According to r²SCAN+D3(BJ)-ATM, HfTi2SiC4 [P3m1, no. 156] has a volume of 13 Å³ per atom.
At the BEEF-vdW level, AgGaTe2 (silver gallium ditelluride) [C2, no. 5] shows a volume of 33 Å³ per atom. Measurements on AgGaTe2 (I-42d) find a volume of 29.51 Å³/atom (diffraction).
At the r2SCAN level, CdZn3Te2S2 [Amm2] shows an energy of formation of -0.7 eV per atom.
According to r2SCAN, MgZn2In2O6 [R3m, no. 160] (+2% biaxial strain in (11-20), no Poisson relaxation) (remark: without LO-TO splitting) has a top optical phonon of 681 cm⁻¹.
According to r2SCAN, Li2CaMgBr4Cl2 [P1, no. 1] has a highest zone-centre vibration of the computed cell of 292.4 cm⁻¹ and an energy of mixing from Li2CaMgCl6 and Li2CaMgBr6 in the R3 structure of 4.340 meV/atom.
According to HSE06, NbNi4Ga [C2/m, no. 12] (remark: doubtful: it relaxed to a cell whose proportions differ from the given one's by over 8%) has an energy of formation of -0.2 eV per atom.
According to r2SCAN, SnSi7 [Cm, no. 8] has a calculated band gap of 0.5 eV.
According to r2SCAN, YScCu2Ga2 [P-3m1, no. 164] (pressure: 6 GPa) has a volume of 17 Å³ per atom.
According to WC, TaVCN [P-3m1, no. 164] has an energy of formation of -0.7 eV per atom.
According to r2SCAN, Ba4CaTe5 [I4/mmm, no. 139] has a volume of 42 Å³ per atom.
At the PBEsol level, Hf2GaN [R3m, no. 160] (pressure: 2.5 GPa) shows a resistivity from phonons at 300 K (in the basal plane) of 17.70 μΩ cm, a resistivity from phonons at 300 K (along c) of 33.54 μΩ cm, an electron-phonon coupling constant λ of 0.334 and an electrons' mean free path at 300 K of 7.893 nm.
According to optB88-vdW, 1T-NbTe2 [P-3m1] (at 0.5 GPa) has a lowest optical phonon at the zone centre (negative if imaginary) of 104.6 cm⁻¹.
According to r2SCAN, Li2RhSb [F-43m, no. 216] has a density of 6.563 g/cm³, a mean distance to the nearest neighbour of 2.696 Å, a lattice constant a of 6.227 Å and a mean distance from the Rh site to its 8 nearest neighbours of 2.696 Å.
According to HSE06, MgZn3TeSe3 [Pm, no. 6] (in the CdZn3TeSe3 lattice) has a calculated smallest direct gap of 2.039 eV.
At the PET-OMat-S (machine-learned potential) level, InGa4AsSb4 [R3m, no. 160] shows an energy of formation of -0.1 eV per atom.
According to r²SCAN+D3(BJ), SiCl3 [R-3] (at 6 GPa) has a lowest optical phonon at the zone centre (negative if imaginary) of 65.21 cm⁻¹.
At the r2SCAN level, W3TiC4 [Pmm2, no. 25] shows a density of 12.84 g/cm³, a mean distance to the nearest neighbour of 2.178 Å, a lattice constant a of 2.923 Å, a lattice constant b of 5.627 Å, a lattice constant c of 5.092 Å and a mean distance from the Ti site to its 6 nearest neighbours of 2.228 Å.
According to r2SCAN, GaAl2N3 [P4/nmm] (+1.2% biaxial strain in the (110) plane) has a lowest optical phonon at the zone centre (negative if imaginary) of 146.1 cm⁻¹, a mean lattice thermal conductivity at 300 K of 17.58 W/(m K), a lattice thermal conductivity across the c axis at 300 K of 20.07 W/(m K), a lattice thermal conductivity along the c axis at 300 K of 12.60 W/(m K) and a mean lattice thermal conductivity at 300 K with a single isotope of each element of 17.66 W/(m K).
At the HSE06 level, Al2ZrO5 [Cmcm, no. 63] (biaxial ε∥ = +1%, (001) plane) shows a calculated smallest direct gap of 6.598 eV.
At the PET-OMat-S (machine-learned potential) level, Ga [R-3m] (at 1 GPa) (remark: without LO-TO splitting) shows a top optical phonon of 258 cm⁻¹. In the lab, Ga (Cmce) at ambient pressure shows a highest zone-centre phonon of 246 cm⁻¹ (Raman scattering).
According to r²SCAN+rVV10, NbSi [Pm-3m, no. 221] has a density of states within about 0.2 eV of the Fermi level of 0.757 states/eV per atom and a mean Fermi velocity of 4.923 10⁵ m/s.
At the PET-OMAD-S (machine-learned potential) level, LiZr3 [P63/mmc, no. 194] shows a bulk modulus of 72 GPa.
At the r2SCAN level, white tin (elemental tin) (uniaxial strain ∥ [110]: +3%, transverse dimensions constant) shows a resistivity at 300 K of 13 μΩ cm. Experimentally, unstrained Sn (I41/amd) has a resistivity of 12 μΩ cm (293 K).
At the PET-MAD-S 1.6+D3(BJ) (machine-learned potential) level, HgZnSSe [P3m1] (+1% biaxial strain in the (0001) plane) shows a volume of 24 Å³ per atom.